Calculated properties

Q: What does rSCAN give for tetragonal Fe6AlGaSi4 (I4/mmm) (uniaxially strained by +3% along [001])?
A: The N(E) within ~0.4 eV of EF is 0.562 states/eV per atom.

Task: estimate the r2SCAN result for rhombohedral ordered Ge0.125Si0.875 (R3).
Answer: θD from elastic constants 610.2 K

Task: estimate the HISS result for orthorhombic K2TeS2 (Cmc21).
Answer: calculated band gap Eg 2.27 eV

Task: estimate the r2SCAN result for K2HfF4BrCl (Cm) (at 1.5 GPa).
Answer: distance from potassium to the furthest atom in its first coordination sphere 2.781 angstrom and volume change -7.211 %

Task: estimate the r2SCAN+rVV10 result for monoclinic Sn2Pb2S2TeSe (Pm) (uniaxial [100] strain of +2.4%, laterally clamped).
Answer: calculated direct gap Eg,dir 1.118 eV

Task: estimate the DD-r2SCANH+SOC result for monoclinic MgCdHg2Te4 (Pm).
Answer: calculated band gap Eg 1.01 eV

Task: estimate the r2SCAN result for orthorhombic SnGeSSe (Pmmn) (under 0.5 GPa pressure) (remark: doubtful: it relaxed to a cell whose proportions differ from the given one's by over 8%).
Answer: V/N 24.6 Å^3/atom

Q: What does HSE03 give for monoclinic Sc3AsS2Se4 (Cm) (uniaxially strained by +1.5% along [010])?
A: The calculated band gap Eg is 1.32 eV.

Task: estimate the PBEsol result for AlB2-type zirconium diboride (P6/mmm) (biaxially strained by +1% in the (10-10) plane, cell otherwise fixed).
Answer: calculated band gap Eg 0.00 eV

Task: estimate the PBEsol result for TiTa2Sb (P42/mmc) (on the lattice of TiV2Sb).
Answer: phonon contribution to the basal-plane electrical resistivity at 300 K 64.86 μΩ cm, c-axis electron-phonon resistivity at 300 K 47.32 μΩ cm, electron-phonon mass enhancement parameter λ 0.762 and electronic mean free path ℓ at 300 K 2.079 nm

Task: estimate the r2SCAN0 result for cubic MgTiIrAl (F-43m) (+0.8% equibiaxial strain in (001)).
Answer: calculated band gap Eg 2.42 eV

Task: estimate the PBEsol result for monoclinic ordered Hg0.25Zn0.75S (Cm) (under 1 GPa pressure) (remark: without LO-TO splitting).
Answer: top zone-centre optical mode 337 cm^-1

Task: estimate the HSE06 result for NiB (I41/amd) (remark: doubtful: it includes the strain energy of another functional's geometry).
Answer: ΔEf -0.21 eV atom⁻¹
Experiment gives NiB (Cmcm) a formation enthalpy of -46 kJ/mol (quoted from thermochemical reference data).

Task: estimate the r2SCAN result for tetragonal Pb4S2SeTe (P4mm).
Answer: V/N 30.0 Å^3/atom

Task: estimate the PBEsol result for HfTa2Ru3 (P4/mmm).
Answer: minimum optical phonon frequency ω_min at the Γ point (imaginary modes negative) 78.03 cm^-1

Task: estimate the r2SCAN result for orthorhombic Ca2HgF6 (Immm) (-2.4% equibiaxial strain in (001)).
Answer: distance from fluorine to the furthest atom in its first coordination sphere 2.787 angstrom and out-of-plane strain normal to (001) 2.558 %

Q: What does PBEsol give for cubic V6IrNi (Pm-3)?
A: The V/N is 12.8 Å^3/atom.

Q: What does SG4 give for cubic Si (silicon) (Ia-3) (uniaxial [001] strain of +3%, laterally clamped)?
A: The elastic strain energy is 8.138 meV per atom and the uniaxial stress (+ tensile, − compressive) is 4.704 GPa.

Q: What does HISS give for orthorhombic InSbTe3 (Cmc21)?
A: The calculated band gap Eg is 0.48 eV.

Q: What does r2SCAN give for monoclinic HfSn2PtS8 (C2/m) (-1.5% equibiaxial strain in (100))?
A: The V/N is 22.4 Å^3/atom.

Q: What does PBEsol give for monoclinic In2GaAs2Sb (Cm)?
A: The bulk modulus K is 54 GPa.

Q: What does vdW-DF-cx give for SrPt3Ag2 (P6/mmm)?
A: The calculated band gap Eg is 0.00 eV.

Task: estimate the r2SCAN result for MgAlB4 (P6/mmm) (2 + 2 superlattice) (remark: doubtful).
Answer: ρ(300 K) 3.8 μΩ cm

Q: What does PET-OMat-S (machine-learned potential) give for tetragonal PbCdSn2Sb4 (I-4) (biaxially strained by +1.6% in the (001) plane, cell otherwise fixed)?
A: The minimum optical phonon frequency ω_min at the Γ point (imaginary modes negative) is 25.76 cm^-1.

Task: estimate the HSE12 result for SbInSe2Te (Cm).
Answer: calculated direct gap Eg,dir 0.484 eV

Q: What does r2SCAN give for NaLi3O2 (P-4m2)?
A: The ΔEf is -1.78 eV atom⁻¹.

Task: estimate the EAM (force field) result for orthorhombic Au3Cu5 (Cmmm).
Answer: minimum optical phonon frequency ω_min at the Γ point (imaginary modes negative) 66.01 cm^-1

Task: estimate the HSE06 result for cubic MgRuCuSi (F-43m) (remark: doubtful: it includes the strain energy of another functional's geometry).
Answer: ΔEf -0.21 eV atom⁻¹

Q: What does HSE06 give for orthorhombic Ba2SrMg (Cmmm)?
A: The N(E) within ~0.4 eV of EF is 1.041 states/eV per atom.

Task: estimate the PBEsol on HSE06 bands + SOC result for trigonal Ga2AlP3 (P3m1).
Answer: isotropically averaged electron mobility μe at 300 K 321.9 cm²/Vs, μe in the basal plane at 300 K 319.9 cm²/Vs, c-axis electron mobility at 300 K 325.9 cm²/Vs, average electron mobility in the strained plane at 300 K 319.9 cm²/Vs, electron mobility perpendicular to the strained plane at 300 K 325.9 cm²/Vs and Tr(μh)/3 at T = 300 K 185.9 cm²/Vs

Task: estimate the r2SCAN+SOC result for trigonal Ta2NbMoP4 (P3m1).
Answer: ΔEf -0.95 eV atom⁻¹

Task: estimate the PBEsol result for rhombohedral LaNiSi2 (R3m).
Answer: V/N 18.3 Å^3/atom